Simulation summary

r2SCAN+rVV10 gives AlZnCuRb2Te4 in I222 a mean atomic volume of 31.2 Å³/atom.

r2SCAN gives lithium copper chloride (Li3CuCl4) in Pmn2_1 a mean atomic volume of 20.1 Å³/atom.

r2SCAN predicts that lanthanum vanadium oxide (La3V2O7) in C2/m has a mean atomic volume of 13.1 Å³/atom.

r2SCAN predicts that copper molybdenum nitride (CuMoN2) in P-6m2 has a mean atomic volume of 11.2 Å³/atom.

r2SCAN predicts that ordered In0.2Al0.8N in Cmc2_1 has a mean atomic volume of 11.3 Å³/atom.

r2SCAN+rVV10 predicts that Sc4SbAs3H in Pmm2 (spin polarization neglected) has a mean atomic volume of 19.7 Å³/atom.

r2SCAN gives LiF in P63/mmc a mean atomic volume of 8.0 Å³/atom. When LiF (Fm-3m) is measured, the volume is 8.17 Å³/atom (diffraction).

r2SCAN gives niobium gallium carbide (Nb9Ga4C6) in P-31m a mean atomic volume of 15.8 Å³/atom.

r2SCAN predicts that molybdenum gallium boride (Mo3GaB3) in Cmcm has a mean atomic volume of 10.8 Å³/atom.

r2SCAN gives cesium gallium telluride (Cs27Ga11Te10) in P3 a mean atomic volume of 47.9 Å³/atom.

r2SCAN gives magnesium telluride in Pm-3n a mean atomic volume of 41.9 Å³/atom. Experiment gives MgTe (P63mc) a volume of 32.42 Å³/atom (diffraction).

r2SCAN predicts that K2VO3 in Cmce has a mean atomic volume of 17.3 Å³/atom.

r2SCAN gives Na3AuO2 in Ibam a mean atomic volume of 14.5 Å³/atom. Experiment gives Na3AuO2 (P42/mnm) a volume of 17.97 Å³/atom (diffraction).

r2SCAN+rVV10 gives NiSeS in Pmn2_1 a mean atomic volume of 16.9 Å³/atom.

r2SCAN gives Cd31CmPTe23S8 in Cm a mean atomic volume of 32.4 Å³/atom.

PBEsol predicts that Ca12Si3O16(OH)4 in P-421c has a mean atomic volume of 11.9 Å³/atom.

r2SCANh predicts that BaCu16Hg7Ge8S32 in P-42m has a mean atomic volume of 20.2 Å³/atom.

HSE06 gives magnesium orthotellurate in Ia-3 a mean atomic volume of 10.8 Å³/atom.

r2SCAN gives cesium titanium nitride (CsTi9N12) in C2/m a mean atomic volume of 13.2 Å³/atom.

r2SCAN gives zirconium silver selenide (Zr4AgSe2) in I4/mmm a mean atomic volume of 21.8 Å³/atom.

r2SCAN+rVV10 predicts that In2AlAs3 in I-4m2 has a mean atomic volume of 26.2 Å³/atom.

r2SCAN+rVV10 predicts that InSb3O6(PO4)2 in C2/m has a mean atomic volume of 18.9 Å³/atom.

HSE06 predicts that rubidium niobium molybdenum oxide (RbNb3Mo2O14) in P-3m1 has a mean atomic volume of 18.4 Å³/atom.

r2SCAN predicts that KGe2N3 in Cmc2_1 has a mean atomic volume of 13.1 Å³/atom.

r2SCAN+U+rVV10 gives Cu3O4 in C2/c a mean atomic volume of 10.0 Å³/atom.

r2SCAN gives InCuCo2Hf3Sb2 in Imm2 a mean atomic volume of 18.7 Å³/atom.

PBEsol gives rubidium hafnium nitride (RbHf3N4) in R3m a mean atomic volume of 13.6 Å³/atom.

r2SCAN gives Pb3ZnTi4O12 in R3 a mean atomic volume of 12.0 Å³/atom.

r2SCAN+rVV10 gives ScSbO4 in I4_1/a a mean atomic volume of 11.7 Å³/atom.

r2SCAN+rVV10 predicts that Zr3Hf3O10Se2 in Pc has a mean atomic volume of 12.4 Å³/atom.

r2SCAN+rVV10 predicts that Tc2Mo4K3Sb3Se3 in Amm2 has a mean atomic volume of 28.6 Å³/atom.

HSE06 predicts that Zr2CuAu3In2 intermetallic in P-4m2 has a mean atomic volume of 18.7 Å³/atom.